Relaxed structures from a DFT study of interstitial Ar in Si2CN4 (Aea2)

They can include metastable forms and reference structures, such as a clean host or a free molecule. Learned potentials proposed many of the starting structures, and made any amorphous part.

A periodic cell (ArC24N96Si48, charge -3, atomic moments summing to 0.5 μB), relaxed in r2SCAN:
169
Lattice="0 -13.9259 0 0 0 -14.5487 10.9346 -6.963 -7.2743" pbc="T T T"
N 10.757 -8.148 -21.583
N 10.257 -17.099 -21.076
Si 7.684 -18.063 -19.396
Si 10.399 -16.738 -19.389
Si 8.71 -9.8 -19.388
N 10.729 -15.098 -19.167
C 10.8 -13.896 -19.185
N 10.907 -12.694 -19.193
N 8.307 -8.17 -19.162
C 8.171 -6.973 -19.184
N 8.027 -5.777 -19.157
N 8.894 -17.112 -18.658
N 7.504 -10.778 -18.655
N 10.242 -10.098 -18.66
C 8.193 -13.945 -17.077
Si 8.738 -16.672 -16.961
Si 7.672 -11.219 -16.961
Si 4.945 -9.798 -16.991
Si 10.374 -9.777 -16.964
Si 6.03 -4.148 -16.964
C 5.454 -6.966 -16.754
C 10.877 -6.957 -16.778
N 5.272 -8.158 -16.739
N 10.664 -8.138 -16.707
N 5.627 -5.774 -16.71
N 8.339 -15.118 -16.581
N 7.959 -12.79 -16.569
N 10.242 -17.144 -16.253
N 7.543 -17.739 -16.237
N 6.147 -10.742 -16.227
N 3.438 -10.19 -16.242
N 8.854 -10.152 -16.242
N 4.791 -3.193 -16.214
Si 7.758 -18.039 -14.56
Si 10.555 -16.63 -14.617
Si 5.991 -11.096 -14.556
Si 3.272 -9.788 -14.579
Si 8.755 -9.821 -14.563
Si 2.204 -4.118 -14.568
Si 4.961 -16.743 -14.539
Si 0.553 -11.093 -14.53
N 2.87 -8.149 -14.519
C 2.716 -6.956 -14.546
N 2.559 -5.764 -14.508
N 5.271 -15.105 -14.271
C 0.008 -13.92 -14.316
C 5.439 -13.909 -14.299
N 0.193 -12.729 -14.271
N 5.568 -12.711 -14.25
N 8.472 -8.154 -14.279
C 8.288 -6.959 -14.305
N 8.108 -5.761 -14.266
N 6.21 -17.688 -13.809
N 8.972 -17.037 -13.833
N 2.062 -10.72 -13.783
N 7.481 -10.704 -13.784
N 10.241 -10.293 -13.816
N 4.765 -10.117 -13.789
N 0.701 -3.765 -13.79
N 3.44 -3.205 -13.783
Si 8.798 -16.71 -12.166
Si 10.405 -9.852 -12.176
Si 2.246 -11.053 -12.088
Si 7.644 -11.098 -12.124
Si 4.935 -9.743 -12.104
Si 0.513 -4.141 -12.102
Si 6.046 -4.117 -12.137
Si 3.245 -2.852 -12.095
N 2.863 -15.123 -11.867
C 2.758 -13.914 -11.891
C 8.244 -13.904 -11.898
N 2.655 -12.707 -11.873
N 8.012 -12.722 -11.863
N 5.536 -8.164 -11.931
N 10.791 -8.211 -11.949
C 5.647 -6.962 -11.916
N 5.767 -5.763 -11.855
N 8.46 -15.088 -11.836
Ar 2.778 -6.94 -11.76
N 7.55 -17.649 -11.391
N 10.277 -17.132 -11.373
N 6.124 -10.759 -11.365
N 0.704 -10.732 -11.39
N 8.886 -10.149 -11.379
N 2.047 -3.859 -11.352
N 4.79 -3.189 -11.383
N 3.408 -10.009 -11.332
Si 7.692 -18.039 -9.724
Si 4.92 -16.756 -9.701
Si 10.426 -16.75 -9.708
Si 0.534 -11.106 -9.708
Si 5.942 -11.075 -9.685
Si 8.722 -9.781 -9.711
Si 3.169 -9.6 -9.595
Si 2.175 -4.278 -9.624
N 5.287 -15.11 -9.463
C 5.434 -13.912 -9.46
N 0.146 -12.736 -9.526
N 8.376 -8.141 -9.456
C 8.22 -6.945 -9.498
N 8.074 -5.748 -9.481
N 10.797 -15.118 -9.448
N 5.587 -12.714 -9.401
N 2.698 -8.129 -9.079
N 2.449 -5.818 -9.144
N 6.18 -17.692 -8.964
N 8.912 -17.098 -8.951
N 2.07 -10.844 -8.981
N 7.487 -10.726 -8.957
N 0.673 -3.715 -8.961
N 3.424 -3.217 -8.961
N 4.754 -10.075 -8.945
N 10.232 -10.146 -8.949
C 2.1 -7.01 -8.716
C 0.85 -7.069 -7.642
Si 8.744 -16.744 -7.275
Si 2.193 -11.14 -7.296
Si 7.651 -11.097 -7.283
Si 4.908 -9.771 -7.268
Si 10.396 -9.787 -7.27
N 0.422 -8.259 -7.313
Si 0.56 -4.325 -7.336
Si 6.014 -4.152 -7.291
Si 3.259 -2.86 -7.288
N 0.358 -5.948 -7.159
C 8.198 -13.922 -7.062
N 2.948 -15.143 -7.037
N 8.363 -15.115 -7.037
C 2.774 -13.951 -7.048
N 2.615 -12.758 -6.992
N 8.031 -12.728 -7.045
C 5.477 -6.973 -7.024
N 5.68 -5.785 -7.05
N 5.308 -8.162 -6.92
N 7.525 -17.711 -6.533
N 0.675 -10.849 -6.539
N 6.14 -10.753 -6.535
N 3.411 -10.175 -6.52
N 8.881 -10.147 -6.527
N 2.037 -3.774 -6.514
N 4.787 -3.212 -6.533
Si 4.944 -16.765 -4.861
Si 0.533 -11.158 -4.874
Si 5.995 -11.12 -4.855
Si 3.249 -9.802 -4.859
Si 2.201 -4.164 -4.867
N 5.318 -15.136 -4.63
C 5.459 -13.938 -4.637
N 5.564 -12.737 -4.606
N 2.861 -8.179 -4.573
C 2.726 -6.981 -4.608
N 2.615 -5.78 -4.554
C 0.008 -0.052 -4.638
N 0.163 -12.783 -4.532
N 6.163 -17.718 -4.099
N 2.047 -10.788 -4.105
N 4.776 -10.142 -4.117
N 0.688 -3.81 -4.099
N 3.428 -3.192 -4.107
Si 2.203 -11.124 -2.433
Si 0.53 -4.132 -2.428
Si 3.29 -2.824 -2.438
N 2.958 -15.117 -2.179
C 2.749 -13.933 -2.19
C 0.019 -6.959 -2.192
N 2.535 -12.75 -2.136
N 0.176 -5.764 -2.142
N 0.703 -10.745 -1.662
N 2.029 -3.719 -1.682

A periodic cell (ArC24N96Si48, charge -1, atomic moments summing to 0.5 μB), relaxed in r2SCAN:
169
Lattice="0 -13.9259 0 0 0 -14.5487 10.9346 -6.963 -7.2743" pbc="T T T"
N 10.795 -8.164 -21.561
N 10.248 -17.111 -21.072
Si 7.663 -18.071 -19.398
Si 10.397 -16.734 -19.398
Si 8.73 -9.776 -19.401
N 10.675 -15.089 -19.15
C 10.779 -13.888 -19.178
N 10.876 -12.686 -19.158
C 8.175 -6.964 -19.17
N 8.32 -8.159 -19.147
N 8.028 -5.769 -19.132
N 7.522 -10.757 -18.651
N 10.252 -10.085 -18.655
N 8.887 -17.118 -18.646
Si 8.734 -16.742 -16.974
Si 7.678 -11.102 -16.973
Si 4.944 -9.794 -16.985
Si 10.405 -9.751 -16.972
Si 5.997 -4.146 -16.97
C 10.914 -20.853 -16.74
N 8.341 -15.119 -16.715
C 8.198 -13.922 -16.737
N 8.047 -12.727 -16.698
N 5.307 -8.164 -16.72
N 10.747 -8.12 -16.699
C 5.469 -6.97 -16.745
N 5.631 -5.775 -16.71
N 7.512 -17.707 -16.224
N 10.251 -17.078 -16.226
N 6.162 -10.749 -16.225
N 3.445 -10.189 -16.237
N 8.882 -10.12 -16.231
N 4.771 -3.189 -16.216
Si 3.269 -9.79 -14.574
Si 8.729 -9.775 -14.552
Si 2.199 -4.136 -14.573
Si 7.671 -18.062 -14.548
Si 4.922 -16.748 -14.536
Si 10.411 -16.722 -14.55
Si 0.547 -11.105 -14.536
Si 5.994 -11.099 -14.548
N 2.852 -8.16 -14.506
C 2.735 -6.963 -14.54
N 2.617 -5.765 -14.503
N 5.286 -15.115 -14.285
N 10.758 -15.1 -14.268
C 0.022 -13.932 -14.313
C 5.448 -13.92 -14.313
C 10.922 -13.905 -14.294
N 0.185 -12.738 -14.284
N 5.608 -12.726 -14.284
N 8.342 -8.152 -14.283
C 8.192 -6.957 -14.315
N 8.041 -5.761 -14.287
N 6.155 -17.705 -13.798
N 8.893 -17.101 -13.8
N 2.059 -10.733 -13.785
N 7.511 -10.747 -13.802
N 4.778 -10.123 -13.799
N 10.241 -10.12 -13.803
N 0.69 -3.803 -13.799
N 3.41 -3.192 -13.784
Si 8.74 -16.746 -12.124
Si 2.236 -11.076 -12.095
Si 7.673 -11.114 -12.127
Si 4.96 -9.785 -12.11
Si 10.396 -9.774 -12.131
Si 6.006 -4.155 -12.124
Si 0.509 -4.142 -12.109
Si 3.233 -2.85 -12.095
N 8.375 -15.121 -11.856
C 2.735 -13.926 -11.871
C 8.228 -13.926 -11.895
N 8.084 -12.731 -11.873
N 5.53 -8.204 -11.886
C 5.625 -7.002 -11.904
N 5.725 -5.801 -11.874
N 2.879 -15.127 -11.845
N 2.591 -12.725 -11.847
N 10.772 -8.15 -11.85
Ar 2.735 -6.965 -11.746
N 7.515 -17.699 -11.371
N 10.252 -17.106 -11.371
N 6.151 -10.806 -11.381
N 0.702 -10.709 -11.376
N 3.439 -10.081 -11.351
N 8.881 -10.133 -11.377
N 2.03 -3.845 -11.351
N 4.767 -3.217 -11.375
Si 7.669 -18.075 -9.699
Si 4.918 -16.778 -9.698
Si 10.407 -16.744 -9.696
Si 0.55 -11.075 -9.698
Si 5.997 -11.139 -9.698
Si 8.725 -9.788 -9.698
Si 3.273 -9.668 -9.636
Si 2.194 -4.259 -9.636
C 5.491 -13.963 -9.464
C 8.206 -6.968 -9.462
N 5.334 -15.158 -9.445
N 10.772 -15.115 -9.438
N 5.657 -12.77 -9.423
N 0.136 -12.696 -9.447
N 8.357 -8.163 -9.422
N 8.063 -5.771 -9.441
N 2.985 -8.137 -9.138
N 2.481 -5.792 -9.143
N 6.151 -17.739 -8.952
N 7.521 -10.769 -8.957
N 2.062 -10.746 -8.961
N 4.802 -10.17 -8.95
N 10.241 -10.142 -8.951
N 3.406 -3.18 -8.961
N 8.89 -17.109 -8.95
N 0.665 -3.758 -8.949
C 2.743 -6.961 -8.726
Si 8.732 -16.753 -7.274
Si 2.209 -11.1 -7.289
Si 7.674 -11.114 -7.278
Si 4.943 -9.786 -7.286
Si 10.409 -9.791 -7.274
Si 5.992 -4.168 -7.274
Si 0.525 -4.14 -7.285
Si 3.259 -2.826 -7.289
N 2.91 -15.119 -7.013
N 8.363 -15.128 -7.012
C 2.734 -13.926 -7.047
C 8.211 -13.932 -7.041
N 2.558 -12.734 -7.014
N 8.06 -12.737 -7.009
N 5.367 -8.183 -6.964
C 5.479 -6.984 -7.02
N 5.648 -5.789 -6.987
N 0.099 -5.743 -6.958
N 7.51 -17.713 -6.526
N 6.162 -10.769 -6.529
N 0.693 -10.734 -6.53
N 3.438 -10.163 -6.521
N 8.892 -10.142 -6.528
N 2.031 -3.764 -6.521
N 4.775 -3.193 -6.53
Si 4.93 -16.754 -4.859
Si 0.538 -11.099 -4.859
Si 6.007 -11.116 -4.857
Si 3.275 -9.782 -4.86
Si 2.193 -4.145 -4.86
N 5.308 -15.128 -4.593
C 0 -13.919 -4.615
C 5.469 -13.934 -4.616
N 0.161 -12.725 -4.592
N 5.63 -12.74 -4.575
N 2.9 -8.158 -4.583
C 2.735 -6.963 -4.623
N 2.569 -5.769 -4.584
N 6.15 -17.71 -4.097
N 2.05 -10.743 -4.105
N 4.791 -10.145 -4.11
N 0.677 -3.782 -4.109
N 3.418 -3.183 -4.104
Si 2.203 -11.11 -2.435
Si 0.524 -4.133 -2.436
Si 3.265 -2.817 -2.434
N 2.915 -15.116 -2.174
C 2.735 -13.926 -2.205
N 2.554 -12.737 -2.175
C 0 -6.957 -2.197
N 0.162 -5.763 -2.17
N 0.698 -10.738 -1.667
N 2.023 -3.737 -1.688

A periodic cell (ArC24N96Si48, charge -2), relaxed in r2SCAN:
169
Lattice="0 -13.9259 0 0 0 -14.5487 10.9346 -6.963 -7.2743" pbc="T T T"
C 10.914 -20.867 -21.618
N 10.725 -8.133 -21.583
N 10.224 -17.093 -21.075
Si 7.656 -18.085 -19.386
Si 10.388 -16.735 -19.402
Si 8.734 -9.806 -19.396
C 8.201 -6.98 -19.162
N 10.755 -15.102 -19.147
N 8.376 -8.172 -19.148
N 8.03 -5.788 -19.12
N 8.876 -17.109 -18.66
N 10.252 -10.161 -18.658
N 6.148 -17.724 -18.633
N 7.503 -10.746 -18.635
Si 8.716 -16.779 -16.976
Si 7.653 -11.131 -16.951
Si 10.399 -9.791 -16.985
Si 4.944 -9.797 -16.948
Si 5.971 -4.124 -16.938
C 8.203 -13.955 -16.75
N 8.06 -12.759 -16.756
N 10.71 -8.149 -16.759
N 8.371 -15.149 -16.713
N 5.354 -8.163 -16.715
C 5.448 -6.958 -16.733
N 5.541 -5.754 -16.703
N 10.223 -17.181 -16.252
N 7.509 -17.748 -16.232
N 6.135 -10.799 -16.211
N 8.902 -10.176 -16.226
N 3.396 -10.089 -16.237
N 4.825 -3.082 -16.19
Si 10.386 -16.777 -14.586
Si 0.512 -11.073 -14.572
Si 3.275 -9.754 -14.552
Si 7.672 -18.088 -14.544
Si 5.052 -16.579 -14.476
N 10.868 -15.158 -14.548
Si 6.003 -11.23 -14.501
Si 8.755 -9.802 -14.543
Si 2.276 -4.076 -14.532
N 0.159 -12.712 -14.322
N 2.925 -8.109 -14.293
N 8.555 -8.143 -14.318
C 8.315 -6.964 -14.344
C 2.791 -6.908 -14.299
N 8.109 -5.779 -14.321
N 5.741 -12.802 -14.15
N 2.655 -5.709 -14.246
N 5.535 -15.097 -14.057
N 6.143 -17.813 -13.818
N 8.901 -17.12 -13.825
N 2.016 -10.69 -13.818
N 7.5 -10.655 -13.807
N 4.761 -10.18 -13.808
N 10.271 -10.22 -13.795
N 0.724 -3.741 -13.807
N 3.468 -3.082 -13.797
C 6.097 -13.973 -13.683
C 7.294 -14.015 -12.557
Si 8.565 -16.603 -12.179
N 7.753 -15.198 -12.218
Si 7.601 -11.256 -12.182
Si 2.198 -11.08 -12.151
Si 4.932 -9.789 -12.144
Si 10.388 -9.841 -12.116
Si 6.015 -4.162 -12.131
Si 0.569 -4.12 -12.14
Si 3.318 -2.765 -12.127
N 7.715 -12.886 -12.036
C 2.759 -13.895 -11.885
Ar 10.5 -13.73 -11.905
N 2.556 -12.708 -11.921
N 10.711 -8.168 -11.877
N 5.239 -8.145 -11.922
C 5.426 -6.957 -11.886
C 10.845 -6.962 -11.883
C 0.019 -6.949 -11.911
N 0.218 -5.76 -11.894
N 2.934 -15.082 -11.768
N 5.596 -5.768 -11.781
N 7.537 -17.787 -11.377
N 10.179 -16.961 -11.396
N 0.683 -10.734 -11.39
N 6.148 -10.693 -11.354
N 8.894 -10.306 -11.388
N 3.406 -10.125 -11.377
N 2.076 -3.741 -11.396
N 4.807 -3.178 -11.364
Si 7.675 -18.121 -9.711
Si 4.975 -16.738 -9.701
Si 10.347 -16.678 -9.702
Si 0.543 -11.113 -9.72
Si 5.987 -11.102 -9.711
Si 8.728 -9.854 -9.744
Si 3.264 -9.766 -9.702
Si 2.237 -4.103 -9.726
N 8.349 -8.206 -9.566
C 0.018 -13.934 -9.504
C 5.476 -13.919 -9.452
N 0.266 -12.757 -9.472
C 8.193 -7.012 -9.493
C 2.756 -6.935 -9.496
N 2.602 -5.739 -9.495
N 5.361 -15.12 -9.398
N 5.565 -12.716 -9.415
N 2.912 -8.13 -9.436
N 8.037 -5.82 -9.359
N 10.692 -15.08 -9.219
N 10.247 -10.157 -8.953
N 0.737 -3.715 -8.967
N 6.162 -17.738 -8.946
N 8.859 -17.12 -8.944
N 7.502 -10.768 -8.939
N 2.036 -10.717 -8.942
N 4.771 -10.133 -8.939
N 3.452 -3.161 -8.947
Si 8.705 -16.756 -7.275
Si 2.179 -11.097 -7.264
Si 7.66 -11.116 -7.27
Si 4.92 -9.787 -7.266
Si 10.405 -9.777 -7.284
C 0.086 -7.002 -7.328
N 0.259 -5.81 -7.317
Si 0.568 -4.157 -7.311
Si 5.995 -4.154 -7.273
Si 3.277 -2.815 -7.271
N 2.89 -15.116 -7.003
N 8.298 -15.138 -6.995
C 2.726 -13.922 -7.042
C 8.158 -13.941 -7.023
N 2.562 -12.728 -7.021
N 8.013 -12.745 -6.981
N 5.282 -8.159 -6.988
C 5.443 -6.966 -7.021
N 5.601 -5.772 -6.987
N 7.504 -17.737 -6.515
N 0.664 -10.755 -6.519
N 6.149 -10.738 -6.513
N 8.897 -10.167 -6.522
N 3.407 -10.144 -6.512
N 2.065 -3.791 -6.514
N 4.79 -3.171 -6.518
Si 4.953 -16.739 -4.839
Si 0.43 -11.064 -4.835
Si 5.986 -11.095 -4.835
Si 3.237 -9.778 -4.837
Si 2.232 -4.123 -4.825
N 5.357 -15.118 -4.598
C 5.484 -13.92 -4.619
N 0.044 -12.717 -4.565
N 5.615 -12.723 -4.592
N 2.895 -8.138 -4.593
C 2.781 -6.939 -4.607
N 2.672 -5.737 -4.566
N 1.983 -10.718 -4.107
N 4.755 -10.144 -4.087
N 0.715 -3.798 -4.067
N 3.439 -3.134 -4.082
Si 2.17 -11.058 -2.429
Si 0.58 -4.144 -2.377
Si 3.313 -2.75 -2.394
N 2.885 -15.058 -2.184
C 2.731 -13.865 -2.188
N 2.547 -12.675 -2.157
C 0.03 -6.94 -1.959
N 0.309 -5.764 -1.932
N 0.65 -10.7 -1.698
N 2.092 -3.723 -1.657

A periodic cell (ArC12N48Si24, charge -2), relaxed in r2SCAN with forces of up to 0.20 eV/Å left:
85
Lattice="10.9346 0 0 5.4673 -6.963 -7.2743 5.4673 6.963 -7.2743" pbc="T T T"
C 16.306 0.016 -14.374
C 10.861 -0.003 -14.27
N 13.93 -1.164 -11.867
N 19.292 -1.209 -11.949
C 13.74 0.03 -11.879
C 19.095 -0.021 -11.906
N 13.555 1.225 -11.843
N 18.903 1.165 -11.807
C 16.426 -0.035 -9.755
Si 7.604 -4.175 -9.69
Si 13.154 -4.071 -9.656
Si 10.354 -2.83 -9.683
Si 15.845 -2.849 -9.728
N 16.387 -1.24 -9.75
N 16.476 1.166 -9.692
Si 11.463 2.825 -9.692
Si 16.891 2.801 -9.745
Si 8.677 4.097 -9.688
Si 14.194 4.174 -9.687
C 10.883 0 -9.476
N 11.077 1.188 -9.486
N 10.665 -1.187 -9.433
N 10.206 3.762 -8.95
N 11.609 -3.758 -8.943
N 17.033 -3.803 -8.909
N 8.844 -3.226 -8.94
N 14.327 -3.041 -8.907
N 7.466 3.11 -8.934
N 12.972 3.18 -8.943
N 15.704 3.76 -8.93
Si 11.461 -4.146 -7.268
Si 8.702 -2.87 -7.263
Si 7.644 2.777 -7.251
Si 10.349 4.157 -7.279
Si 5.908 -4.115 -7.224
Si 14.071 -2.629 -7.187
Si 13.072 2.711 -7.24
Si 15.838 4.099 -7.245
N 11.098 -5.776 -7.065
N 10.556 5.812 -7.086
N 8.342 -1.228 -7.017
C 8.234 -0.029 -7.03
Ar 16.105 0.11 -7.045
N 8.103 1.171 -6.999
N 5.291 5.752 -6.991
N 5.497 -5.759 -6.941
N 13.249 1.115 -6.935
N 13.463 -1.193 -6.742
N 12.995 -3.885 -6.549
N 7.459 -3.798 -6.504
N 10.192 -3.257 -6.536
N 15.671 -3.062 -6.49
N 6.127 3.119 -6.482
N 11.6 3.319 -6.526
N 14.337 3.704 -6.511
N 8.834 3.782 -6.523
C 12.904 -0.043 -6.424
C 11.687 -0.06 -5.32
N 11.215 -1.232 -4.995
Si 13.104 -4.161 -4.863
Si 10.504 -2.676 -4.914
Si 11.455 2.687 -4.912
Si 14.151 4.102 -4.85
Si 7.704 -4.094 -4.822
Si 4.903 -2.787 -4.799
N 11.231 1.068 -4.817
Si 5.983 2.808 -4.783
Si 8.738 4.129 -4.839
N 5.246 -1.181 -4.319
C 5.464 0.006 -4.339
N 5.687 1.194 -4.319
N 6.16 -3.763 -4.093
N 11.61 -3.766 -4.111
N 3.403 -3.232 -4.077
N 8.919 -3.071 -4.111
N 7.482 3.241 -4.063
N 12.931 3.187 -4.071
N 10.202 3.632 -4.097
N 4.741 3.777 -4.086
C 2.635 -0.05 -2.184
C 8.253 0.059 -2.154
N 2.785 -1.247 -2.145
N 8.388 -1.144 -2.099
N 2.495 1.149 -2.149
N 8.112 1.259 -2.14

A periodic cell (ArC24N96Si48, charge -2), relaxed in r2SCAN:
169
Lattice="0 -13.9259 0 0 0 -14.5487 10.9346 -6.963 -7.2743" pbc="T T T"
C 10.83 -6.94 -21.631
N 10.256 -17.12 -21.099
Si 7.757 -17.993 -19.412
Si 10.566 -16.625 -19.447
Si 8.755 -9.778 -19.394
C 8.286 -6.915 -19.169
N 8.47 -8.112 -19.134
N 8.107 -5.718 -19.148
N 6.232 -17.582 -18.681
N 8.969 -16.993 -18.687
N 10.239 -10.264 -18.663
N 7.476 -10.672 -18.637
C 5.516 -6.922 -17.052
Si 8.783 -16.697 -17.006
Si 7.619 -11.077 -16.97
Si 10.406 -9.86 -17.01
Si 4.89 -9.732 -16.985
N 5.38 -8.117 -17.008
N 5.666 -5.728 -17.036
Si 6.034 -4.085 -17.031
N 10.8 -8.224 -16.779
N 8.438 -15.076 -16.66
C 8.194 -13.896 -16.733
N 7.926 -12.72 -16.724
C 10.931 -7.026 -16.747
N 7.536 -17.667 -16.247
N 10.262 -17.134 -16.225
N 6.111 -10.681 -16.208
N 8.882 -10.16 -16.227
N 3.385 -10.023 -16.19
N 4.799 -3.183 -16.225
Si 7.698 -18.047 -14.571
Si 10.421 -16.765 -14.557
Si 0.54 -11.116 -14.551
Si 8.72 -9.784 -14.561
Si 4.933 -16.766 -14.537
Si 5.907 -11.04 -14.532
Si 3.124 -9.608 -14.465
Si 2.158 -4.278 -14.505
C 8.281 -6.938 -14.354
N 5.298 -15.107 -14.291
N 10.836 -15.147 -14.297
C 5.412 -13.9 -14.314
N 0.094 -12.72 -14.328
N 5.53 -12.693 -14.285
N 8.407 -8.137 -14.307
Ar 5.202 -6.814 -14.347
N 8.16 -5.737 -14.345
N 2.331 -5.863 -14.151
N 2.514 -8.172 -14.023
N 6.181 -17.732 -13.79
N 8.897 -17.072 -13.803
N 2.076 -10.884 -13.824
N 7.464 -10.712 -13.812
N 10.227 -10.171 -13.798
N 4.731 -10.012 -13.781
N 0.683 -3.663 -13.811
N 3.438 -3.272 -13.81
C 1.978 -7.026 -13.664
C 0.781 -7.046 -12.531
Si 0.547 -4.292 -12.198
Si 8.744 -16.723 -12.125
Si 2.188 -11.166 -12.134
Si 7.628 -11.084 -12.142
Si 10.389 -9.799 -12.125
Si 4.882 -9.737 -12.091
N 0.358 -8.219 -12.134
N 0.3 -5.913 -12.067
Si 6.02 -4.163 -12.101
Si 3.253 -2.878 -12.148
N 2.923 -15.161 -11.93
N 8.375 -15.095 -11.861
C 2.755 -13.969 -11.892
C 8.189 -13.905 -11.91
N 8.003 -12.715 -11.902
N 10.742 -8.163 -11.89
C 10.91 -6.971 -11.883
N 2.599 -12.777 -11.787
N 5.737 -5.777 -11.65
N 5.245 -8.141 -11.607
C 5.482 -6.959 -11.649
N 7.533 -17.688 -11.371
N 10.254 -17.092 -11.379
N 0.667 -10.849 -11.383
N 6.124 -10.732 -11.383
N 3.39 -10.181 -11.361
N 8.868 -10.147 -11.385
N 2.035 -3.796 -11.369
N 4.783 -3.201 -11.381
Si 7.687 -18.055 -9.697
Si 4.923 -16.767 -9.707
Si 10.424 -16.743 -9.697
Si 0.515 -11.174 -9.718
Si 5.975 -11.107 -9.71
Si 3.218 -9.821 -9.698
Si 8.714 -9.783 -9.707
Si 2.191 -4.19 -9.721
C 5.448 -13.938 -9.482
C 10.928 -13.922 -9.476
N 5.628 -12.745 -9.466
N 8.323 -8.152 -9.477
C 8.201 -6.953 -9.477
N 5.269 -15.13 -9.44
N 10.797 -15.12 -9.446
N 0.13 -12.792 -9.372
N 2.828 -8.207 -9.38
C 2.698 -7.01 -9.444
N 2.59 -5.808 -9.419
N 8.078 -5.754 -9.424
N 6.165 -17.707 -8.952
N 8.898 -17.08 -8.965
N 7.487 -10.74 -8.956
N 4.747 -10.163 -8.952
N 10.226 -10.132 -8.961
N 3.417 -3.224 -8.954
N 2.029 -10.819 -8.945
N 0.685 -3.834 -8.939
Si 8.77 -16.733 -7.281
Si 2.186 -11.145 -7.271
Si 7.643 -11.101 -7.274
Si 4.904 -9.783 -7.285
Si 10.374 -9.764 -7.277
Si 0.527 -4.167 -7.267
Si 6.023 -4.137 -7.273
Si 3.264 -2.853 -7.287
N 10.598 -8.117 -7.062
N 2.887 -15.15 -7.039
N 8.374 -15.108 -7.03
C 2.729 -13.956 -7.032
C 8.194 -13.917 -7.048
N 2.573 -12.762 -6.961
N 7.986 -12.73 -7.026
N 5.268 -8.15 -7.031
C 0.029 -6.987 -7.029
C 5.461 -6.959 -7.05
N 0.161 -5.79 -6.964
N 5.655 -5.77 -7.01
N 7.535 -17.691 -6.545
N 0.677 -10.787 -6.512
N 6.126 -10.735 -6.527
N 3.395 -10.156 -6.534
N 8.852 -10.137 -6.529
N 2.041 -3.795 -6.515
N 4.78 -3.188 -6.532
Si 4.936 -16.721 -4.864
Si 3.235 -9.8 -4.858
Si 0.527 -11.12 -4.83
Si 5.984 -11.078 -4.847
Si 2.202 -4.147 -4.834
N 5.189 -15.071 -4.638
C 5.441 -13.894 -4.638
N 5.683 -12.716 -4.584
N 2.859 -8.168 -4.63
C 2.705 -6.973 -4.628
N 2.546 -5.78 -4.58
N 0.14 -12.741 -4.545
N 2.036 -10.758 -4.087
N 4.725 -10.179 -4.099
N 0.688 -3.771 -4.092
N 3.439 -3.202 -4.087
Si 2.233 -11.077 -2.392
Si 0.53 -4.14 -2.408
Si 3.258 -2.843 -2.397
N 2.885 -15.121 -2.166
C 2.775 -13.915 -2.187
N 2.669 -12.711 -2.163
N 0.098 -5.758 -2.199
N 0.693 -10.766 -1.688
N 2.051 -3.828 -1.664

A periodic cell (ArC12N48Si24, charge -4), relaxed in r2SCAN with forces of up to 0.28 eV/Å left:
85
Lattice="10.9346 0 0 5.4673 -6.963 -7.2743 5.4673 6.963 -7.2743" pbc="T T T"
C 16.434 0.042 -14.325
C 21.246 0.076 -13.789
C 19.987 0.128 -12.724
N 19.539 1.317 -12.4
N 19.496 -1.013 -12.278
N 14.003 -1.098 -11.741
N 13.729 1.197 -11.544
C 14.328 0.066 -11.23
C 15.56 0.084 -10.115
N 16.007 1.268 -9.755
Si 16.804 2.693 -9.752
Si 7.632 -4.05 -9.694
Si 13.134 -4.085 -9.705
Si 10.386 -2.782 -9.681
Si 15.846 -2.7 -9.732
Ar 7.935 0.01 -9.698
Si 11.467 2.859 -9.704
Si 8.661 4.132 -9.692
Si 14.245 4.179 -9.712
N 16.012 -1.063 -9.645
N 10.848 -1.171 -9.386
C 10.978 0.029 -9.438
N 11.092 1.228 -9.4
N 11.602 -3.771 -8.952
N 12.969 3.262 -8.957
N 15.751 3.867 -8.954
N 17.069 -3.711 -8.911
N 14.356 -3.178 -8.927
N 8.875 -3.127 -8.901
N 7.47 3.091 -8.95
N 10.212 3.804 -8.945
Si 11.49 -4.085 -7.264
Si 14.253 -2.774 -7.269
Si 13.121 2.846 -7.3
Si 10.372 4.179 -7.269
Si 15.867 4.272 -7.261
Si 5.94 -4.262 -7.218
Si 8.684 -2.847 -7.195
Si 7.646 2.84 -7.244
C 13.634 0.025 -7.099
N 13.306 1.18 -7.14
N 10.768 5.817 -7.081
N 11.171 -5.734 -6.998
N 13.923 -1.136 -6.993
N 5.411 -5.771 -6.919
C 8.166 0 -6.862
N 16.134 5.85 -6.936
N 8.31 -1.203 -6.84
N 8.031 1.205 -6.833
N 7.528 -3.902 -6.481
N 12.968 -3.647 -6.547
N 10.245 -3.161 -6.516
N 15.768 -3.066 -6.511
N 6.146 3.232 -6.512
N 11.612 3.232 -6.527
N 14.381 3.664 -6.543
N 8.867 3.843 -6.51
Si 13.286 -4.23 -4.928
Si 14.234 4.326 -4.946
Si 7.768 -4.298 -4.77
Si 4.974 -2.801 -4.828
Si 10.48 -2.844 -4.831
Si 5.988 2.902 -4.839
Si 11.519 2.863 -4.841
Si 8.759 4.281 -4.798
N 10.905 -1.2 -4.614
C 5.487 0.044 -4.572
C 11.119 -0.012 -4.647
N 5.629 1.244 -4.589
N 11.359 1.171 -4.641
N 5.345 -1.155 -4.489
N 6.199 -3.779 -4.092
N 11.721 -3.835 -4.143
N 3.443 -3.135 -4.082
N 8.924 -3.086 -4.122
N 7.497 3.272 -4.093
N 12.997 3.366 -4.09
N 10.229 3.655 -4.092
N 4.757 3.83 -4.072
N 2.58 1.241 -2.268
N 8.364 -1.152 -2.16
C 2.685 0.034 -2.218
C 8.194 0.038 -2.222
N 7.996 1.227 -2.249
N 2.817 -1.171 -2.149
